hafnium zirconium boride HfZr2B6 (R-3m, no. 166) by GGA-PBEsol => ρ_calc 7.880 g/cm3, mean NN distance 2.045 angstrom, cell parameter a 5.448 angstrom, unit-cell parameter c 10.47 angstrom, average distance between Hf and its 12 nearest neighbours 2.517 angstrom, average distance between Zr and its 12 nearest neighbours 2.519 angstrom
B2 YZn (Pm-3m) by GGA-PBEsol => ρ_calc 5.866 g/cm3, mean NN distance 3.050 angstrom, cell parameter a 3.522 angstrom, ⟨d⟩ from the Y site to its 8 NNs 3.050 angstrom; vs experimental value: a = 3.56 Å (diffraction)
rock-salt magnesium monoxide, -2.4% isotropic strain within the (001) plane by GGA-PBEsol => ρ_calc 3.690 g/cm3, mean NN distance 2.058 angstrom, minimum first-shell distance around Mg 2.058 angstrom, largest Mg–ligand distance in the first coordination shell 2.142 angstrom, strain perpendicular to the (001) plane 1.590 %; vs experimental value: unstrained MgO (periclase, Fm-3m): density 3.58 g/cm³ (298 K)
AsGaPSc (R3m, no. 160) by GGA-PBEsol => ρ_calc 3.794 g/cm3, mean NN distance 2.436 angstrom, cell parameter a 4.038 angstrom, unit-cell parameter c 20.51 angstrom, ⟨d⟩ from the Sc site to its 4 NNs 2.554 angstrom
Hf-Au-Al compound HfAu2Al (Fm-3m, no. 225) by GGA-PBEsol => ρ_calc 14.29 g/cm3, mean NN distance 2.828 angstrom, cell parameter a 6.531 angstrom, ⟨d⟩ from the Au site to its 8 NNs 2.828 angstrom; vs experimental value: a = 6.55 Å (Cu2AlMn type, from two-phase alloy of this nominal composition, X-ray powder diffraction)
zinc-blende indium monophosphide (F-43m, no. 216), +1% isotropic strain within the (110) plane by GGA-PBEsol => ρ_calc 4.699 g/cm3, mean NN distance 2.553 angstrom, minimum first-shell distance around P 2.553 angstrom, largest P–ligand distance in the first coordination shell 2.563 angstrom, strain perpendicular to the (110) plane -0.695 %; vs experimental value: unstrained InP (F-43m): density 4.74 g/cm³
Nb-Co-Cu compound NbCo2Cu (P4/mmm, no. 123) by GGA-PBEsol => ρ_calc 9.329 g/cm3, mean NN distance 2.510 angstrom, cell parameter a 3.030 angstrom, unit-cell parameter c 5.318 angstrom, ⟨d⟩ from the Cu site to its 8 NNs 2.498 angstrom
MoWC2 (Pmm2), 1 + 1 superlattice by GGA-PBEsol => ρ_calc 12.34 g/cm3, mean NN distance 2.183 angstrom, cell parameter a 2.818 angstrom, lattice parameter b 2.896 angstrom, unit-cell parameter c 5.013 angstrom, average distance between W and its 6 nearest neighbours 2.183 angstrom
In2GaN3 (I4/mmm) by r2SCAN meta-GGA => ρ_calc 8.063 g/cm3, mean NN distance 2.175 angstrom, cell parameter a 3.222 angstrom, unit-cell parameter c 13.54 angstrom, ⟨d⟩ from the In site to its 6 NNs 2.290 angstrom
A15 Mo3Ge (Pm-3n) by GGA-PBEsol => ρ_calc 10.12 g/cm3, mean NN distance 2.527 angstrom, cell parameter a 4.910 angstrom, ⟨d⟩ from the Ge site to its 12 NNs 2.745 angstrom; vs experimental value: density 9.97 g/cm³ (β-W type, X-ray density), a = 4.933 Å (polycrystal)
ilmenite-type sodium metaniobate (R-3, no. 148) by GGA-PBEsol => ρ_calc 4.253 g/cm3, mean NN distance 1.986 angstrom, cell parameter a 5.330 angstrom, unit-cell parameter c 15.61 angstrom, average distance between Na and its 6 nearest neighbours 2.408 angstrom; vs experimental value: a = 5.343, c = 15.649 Å (time-of-flight powder neutron diffraction); NaNbO3 (orthorhombic, Pbcm): density 4.55 g/cm³
InF3 (R-3c) by GGA-PBEsol => ρ_calc 4.679 g/cm3, mean NN distance 2.073 angstrom, cell parameter a 5.410 angstrom, unit-cell parameter c 14.44 angstrom, ⟨d⟩ from the In site to its 6 NNs 2.073 angstrom; vs experimental value: density 4.39 g/cm³ (hexagonal, 298 K), a = 5.419, c = 14.43 Å (VF3 type)